{"compound": "WOSe", "space_group": "P-6m2, no. 187", "method": "rev-vdW-DF2", "bulk elastic modulus [GPa]": 74}
{"compound": "tetragonal zirconia", "system": "(100) facet, 5.4 Å film", "method": "PBE0@PBE", "E_vac − E_VBM [eV]": 6.50}
{"compound": "Ti2Ta2NbVC6", "space_group": "Amm2, no. 38", "system": "neutral v_{C} defect (site 3 of 6), 24-atom cell, from the pure elements", "method": "PET-OMat-S (machine-learned potential)", "defect formation energy [eV]": 0.40}
{"compound": "B4AlSb2As3", "space_group": "Imm2", "method": "PET-OMAD-S (machine-learned potential)", "isotropic shear modulus μ (Hill approximation) [GPa]": 71.34, "Hill-averaged Young's modulus [GPa]": 173.0, "highest zone-center phonon frequency of the computed cell [cm-1]": 623.6, "B4AlSb5–B4AlAs5 mixing energy (Cm endmembers as reference) [meV/atom]": 49.17, "Poisson's ratio ν_H in the Hill approximation": 0.212, "empirical Vickers hardness estimate [GPa]": 10.77}
{"compound": "GaAl4Sb5", "space_group": "Imm2, no. 44", "system": "(100) facet, 8.7 Å film", "method": "DFT (r2SCAN)", "E_vac − E_VBM [eV]": 5.04}
{"compound": "Ba2Pd7Hg3O14", "space_group": "C2/m, no. 12", "system": "neutral Hg_{i} defect, 26-atom cell, from the pure elements", "method": "MACE-MPA-0 (machine-learned potential)", "defect formation energy [eV]": 1.29}
{"compound": "KNaLi6Pb2O8", "space_group": "P1, no. 1", "method": "r2SCAN+rVV10", "cell volume per atom [Å³ per atom]": 11.8}
{"compound": "Mn2PtNi5", "space_group": "P4/mmm", "system": "neutral Pt vacancy, 32-atom cell, from the pure elements", "method": "r2SCAN+rVV10", "remark": "doubtful: it includes the strain energy of another functional's geometry", "defect formation energy [eV]": 2.63}
{"compound": "LaFe4P12", "space_group": "Im-3", "system": "S substituting for P, 1 in 24", "method": "MACE-MPA-0 (machine-learned potential)", "substitution energy E_sub [eV]": 0.23}
{"compound": "B1 germanium carbide", "method": "DFT (LDA)", "calculated band gap [eV]": 0.00}
{"compound": "MnFePdSi", "system": "(110) thin film, about 8 Å thick", "method": "RPBE", "DOS within ~0.2 eV of E_F [states/eV per atom]": 0.641, "spin polarisation in the vicinity of the Fermi level [%]": 17.94, "largest local spin magnetic moment μ_spin [Bohr magnetons]": 3.662}
{"compound": "ScTlS2", "space_group": "P6_3/mmc, no. 194", "system": "(11-20) facet, 3.7 Å film", "method": "DFT (PBEsol)", "electron affinity (EA) [eV]": 3.34}
{"compound": "alpha-cristobalite silica", "system": "(001) facet, 8.8 Å film", "method": "HSE06@PBE", "calculated lowest direct band-gap energy E_dir [eV]": 5.621, "experiment": "bulk SiO2 (P42/mnm): optical gap = 8.75 eV (single crystal, 290 K, optical absorption threshold)"}
{"compound": "hP12-tungsten diboride", "system": "Al_{B} defect (site 3 of 3), 3.12% Al", "method": "DFT (r2SCAN)", "lattice parameter along the a axis [Å]": 3.045, "unit-cell parameter c [Å]": 14.04, "average distance from the dopant site to its 3 nearest neighbors [Å]": 1.917, "relative change in mean atomic volume [%]": 2.583}
{"compound": "CdH2O2", "space_group": "P-3m1, no. 164", "system": "2D sheet, 1 layer", "method": "r2SCAN+rVV10", "remark": "doubtful", "hole effective mass (harmonic mean over directions) [m₀]": 1.277}
{"compound": "Si7C3Ge4", "space_group": "R3m, no. 160", "method": "DFT (PBEsol)", "DOS within ~0.4 eV of E_F [states/eV per atom]": 0.135}